How well do first-principles methods describe CsLaZnTe3 (Cmcm)?

Volume
- measured: 37.97 Å³/atom (153 K, diffraction)
- calculated, SevenNet-l3i5 (machine-learned potential): 40.44 Å³/atom
- calculated, PBEsol: 37.59 Å³/atom
- calculated, r²SCAN+rVV10: 38.2 Å³/atom
- calculated, HSEsol: 38.11 Å³/atom
- calculated, r2SCAN: 39.74 Å³/atom
- calculated, HSE06+D3: 36.05 Å³/atom
- calculated, HSE06: 40.1 Å³/atom
- calculated, PET-MAD-S 1.6 (machine-learned potential): 39.46 Å³/atom
- calculated, PBE: 40.56 Å³/atom

Density
- measured: 5.248 g/cm³ (orthorhombic, 153 K, calculated from X-ray cell)
- calculated, HSEsol: 5.23 g/cm³
- calculated, HSE06: 4.97 g/cm³
- calculated, PBE: 4.91 g/cm³
- calculated, HSE06+D3: 5.53 g/cm³
- calculated, r2SCAN: 5.01 g/cm³
- calculated, PBEsol: 5.3 g/cm³
- calculated, r²SCAN+rVV10: 5.22 g/cm³

Band gap
- measured: 2.12 eV (orthorhombic, approximate)
- calculated, PBEsol: 1.51 eV
- calculated, HSEsol: 2.21 eV
- calculated, HSE06+D3: 2.12 eV
- calculated, optB86b-vdW: 1.53 eV
- calculated, an optimally tuned hybrid with spin-orbit coupling: 2.57 eV
- calculated, evGW0: 2.93 eV
- calculated, HSE06: 2.32 eV
- calculated, DD-RSH-CAM with spin-orbit coupling: 2.50 eV
- calculated, r²SCAN+SOC: 1.77 eV
- calculated, DD-r²SCANH: 2.89 eV
- calculated, r²SCAN+rVV10: 1.93 eV
- calculated, PBE: 1.59 eV
- calculated, LDA: 1.44 eV
- calculated, r2SCAN: 1.99 eV